DFT results

NbAsO4 (space group #33); DD-r²SCANH with spin-orbit coupling; calculated band-gap energy 4.8 eV
Ba4LuYGa2O10 (space group #2); HSE06; calculated band-gap energy 5.0 eV
lanthanum bismuth iron oxide (La3BiFe4O12) (space group #146); r²SCAN+U; calculated band-gap energy 2.5 eV
hafnium tantalum silicide (HfTaSi) (space group #127); r2SCAN; calculated band-gap energy 0.0 eV
hexagonal perovskite Ba5Ta4O15; HSE06; calculated band-gap energy 4.5 eV [expt.: band gap = 4.5 eV (powder, diffuse reflectance)]
BaReIrB2 (space group I-4m2); HSE06; calculated band-gap energy 0.0 eV
rubidium telluride (Rb2Te2) (space group #55); HSE06; calculated band-gap energy 1.2 eV
silver magnesium telluride (Ag2MgTe2) (space group #43); r²SCAN+rVV10; calculated band-gap energy 1.2 eV
Cd2PI (space group #33); r²SCAN+rVV10; calculated band-gap energy 1.6 eV
half-Heusler ZrRuTe; DD-RSH-CAM with spin-orbit coupling; calculated band-gap energy 1.6 eV
Dy6ReO12 (space group R-3); HSE06 (remark: 4f levels left out); calculated band-gap energy 1.6 eV
Tl2La2Ag4ThTe8 (space group C2/m); HSE06; calculated band-gap energy 1.9 eV
Re3CN (space group #160); r2SCAN; calculated band-gap energy 0.0 eV
magnesium niobium oxide (MgNb2O4) (space group #58); G0W0 with spin-orbit coupling; calculated band-gap energy 2.2 eV
Mg2TeS (space group Pna21); HSE06; calculated band-gap energy 3.7 eV
SrLaAsS (space group #216); r2SCAN; calculated band-gap energy 1.0 eV
Li3MgGeP3 (space group P21/m), no spin; r2SCAN; calculated band-gap energy 0.4 eV
cesium titanium oxide (Cs4TiO4) (space group #2); HSE06; calculated band-gap energy 3.9 eV
zinc blende GaAs; HSEsol; calculated band-gap energy 1.4 eV [expt.: band gap = 1.43 eV (zincblende)]
ZnIn2Ga2As4Te (space group #1); G0W0 with spin-orbit coupling; calculated band-gap energy 0.9 eV
CSe2 (space group #64); HSE06; calculated band-gap energy 2.5 eV
Si41C39 (space group #81); HSE06; calculated band-gap energy 1.8 eV
titanium beryllium germanide (TiBeGe) (space group #194); r2SCAN; calculated band-gap energy 0.0 eV
potassium hydride (KH) (space group #194); HSE06; calculated band-gap energy 4.5 eV
PbGeAs2 (space group #122); HSE06+D3; calculated band-gap energy 0.0 eV
Mg2InSbTe2 (space group #186); G0W0 with spin-orbit coupling; calculated band-gap energy 1.4 eV
alpha-PbO2-type GeO2; HSE06; calculated band-gap energy 4.0 eV [expt.: GeO2 (amorphous): optical gap = 5.6 eV (absorption edge, fused glass)]
KAlHF3 (space group Cmmm); HSE06; calculated band-gap energy 8.2 eV
Ag2CuAsSe4 (space group #121); HSE06; calculated band-gap energy 0.4 eV
CaCu4Zn2 (space group Pnma); r2SCAN; calculated band-gap energy 0.0 eV
Ba6SrZr(BO3)6 (space group #148); HSE06; calculated band-gap energy 5.9 eV
Ga2O3 (space group R-3); an optimally tuned hybrid with spin-orbit coupling; calculated band-gap energy 5.0 eV [expt.: Ga2O3 (C2/m): band gap = 4.9 eV (bulk)]